Calculations on LiPtSb [F-43m] with r²SCAN yield a mean interband contribution to Im ε between 800 and 2500 nm of 17.7, an average 700–1350 nm optical absorption per particle volume for a small spherical nanoparticle in water of 2.2 μm² per μm³ and an average 400–700 nm optical absorption per particle volume for a small spherical nanoparticle in water of 47.2 μm² per μm³.
With Boltzmann equation in PET-MAD, on a structure that the potential relaxed and DFT didn't, we obtain for AcPO₄ [P2₁/c] (temperature: 300) an off-diagonal share of the lattice thermal conductivity at 300 K in an MLIP-based BTE calculation of 10 %, a fractional four-phonon scattering rate Γ4/Γ_tot of heat-carrying phonons at 300 K from the Boltzmann transport equation (BTE) using an ML interatomic potential of 9 % and a phonon MFP at 50% of cumulative κL at 300 K from the Boltzmann transport equation with an MLIP of 18.4 nm.
With HSE, we obtain for CsNaH₂ [P4/nmm] a theoretical smallest direct gap of 4.06 eV.
Calculations on Mg6SbPN2 [P4/mmm] with HSE yield a theoretical smallest direct gap of 1.82 eV, a theoretical energy gap including spin-orbit interaction of 1.63 eV, a calculated density of 3.54 g/cm³ and a formation energy with respect to competing phases of 15 meV atom⁻¹.
Calculations on Na₂Re₃O₉ [P3̄m1] with r²SCAN yield a net spin moment of 0.00 Bohr magnetons per atom.
With r²SCAN+rVV10, we obtain for Li₂MgH₄ [Cmmm] a V/N of 10.0 Å³ per atom.
With GGA-PBEsol, we obtain for Na2ZnGeS4 [C2] a theoretical smallest direct gap of 2.42 eV.
With r²SCAN, we obtain for NaSbTe₂ [R3̄m] an Eg^dir (r2SCAN starting bands) of 1.30 eV. In the lab, NaSbTe2 (alloy, Fm-3m) shows a band gap of 0.47 eV.
Calculations on ThP [Fm3̄m] with r²SCAN+rVV10 yield an E_form of -1.74 eV atom⁻¹. When it is measured, the formation enthalpy is -83.2 kcal/mol (single crystal, 298 K).
With PBEsol, with the gap widened to HSE06's, we obtain for K₃Cu₃P₂ [R3̄m] (carriers: electrons) an ion-clamped dielectric constant (Eg increased to the HSE06 value) of 6.5 and a static dielectric constant with the band gap corrected to the HSE06 value of 11.3.
Calculations on LiY2MgRh8 [P-4m2] with r²SCAN yield a net spin moment of 0.00 Bohr magnetons per atom.
Calculations on B2 ScIr [Pm3̄m] with r²SCAN yield a smallest principal plasma frequency of 3.65 eV, a maximum plasma frequency over all directions of 3.65 eV, a Fermi velocity (RMS average) of 6.91 10⁵ m/s, a resistivity–MFP product of 29.0 10⁻¹⁶ Ω m², a best-axis ρλ product of 29.0 10⁻¹⁶ Ω m² and a resistivity scaling figure of merit ρ0 × λ (worst axis) of 29.0 10⁻¹⁶ Ω m².